DFT results

* 2Ha-TaSe2: r²SCAN+D4 G 25 GPa, Young's modulus (Y) 64 GPa
* Mn3Ta8S16 (space group Pmna), (001) surface: r²SCAN+rVV10 work function 4.12 eV
* Ti2V5W2HgCd4 (space group P4/mmm), no spin: r2SCAN D_calc 9.51 g/cc, E_coh 3.82 eV/atom, total DOS at the Fermi energy 0.766 per eV per atom
* YSc3Rh4Te4 (space group P-43m), (100) surface plane: HSE06, as a correction to r²SCAN+rVV10 (remark: about 0.3 eV less on a face of like energy) HSE06 ionization potential of the most stable surface 3.72 eV, HSE06 electron affinity 2.68 eV
* CoGe (space group Pnma): r2SCAN calculated electronic band gap 0.18 eV [experiment: CoGe (P213): band gap = 0 eV (metallic, no gap)]
* Ca2NH (space group Pnma), (101) surface: r2SCAN (remark: on (101), C next to Ca, H to N) DFT-r2SCAN energy of side-by-side CH4 dissociation products -0.86 eV
* Li2Cr2O7 (space group Fdd2), (100) surface plane: HSE06, as a correction to r²SCAN+rVV10 IP_HSE06 8.95 eV, EA (HSE06, most stable surface) 5.30 eV
* CaAs2O6 (space group C2/c): HSE06 calculated smallest direct band-gap energy Eg,dir 5.20 eV
* Ca3Y3Al2 (space group Im-3m): r2SCAN G 30 GPa, Young's modulus (Y) 72 GPa
* CoFe3N4 (space group P-43m), (331) surface plane: r2SCAN E_surf 1.55 J/m²
* sphalerite-type CdSe: DD-RSH-CAM with spin-orbit coupling calculated electronic band gap 1.85 eV [experiment: band gap = 1.7 eV (sphalerite, 300 K, direct)]
* chalcopyrite MgSiAs2 (space group I-42d): G₀W₀@r²SCAN (with r²SCAN's spin-orbit coupling added) calculated G0W0+SOC direct band gap 2.08 eV, calculated difference between the direct and fundamental band gaps (G0W0+SOC) 0.00 eV
* CuHgSeBr (space group Pmma): HSE06+D3 enthalpy of formation -0.36 eV/atom
* Nb2Mo3Ni7P11S2 (space group P3m1), (0001) surface plane, no spin: r2SCAN E_surf 0.05 J/m²
* HfZrPd2Au4 (space group P2/c), (11-1) surface plane: r2SCAN E_surf 1.48 J/m²
* Ag11Be2Al11Te24 (space group C2): HSEsol D_calc 5.43 g/cc, energy above the lowest-energy combination of other phases 18 meV atom⁻¹